{"formula": "ZnTe", "sg": "P6₃mc", "xc": "PET-MAD-S 1.6 (machine-learned potential)", "average volume per atom [Å³ per atom]": 28.5, "measured": "ZnTe (F-43m): volume = 28.08 Å³/atom (diffraction)"}
{"formula": "ScInO₃", "sg": "R3c", "xc": "PBE", "average volume per atom [Å³ per atom]": 12.6}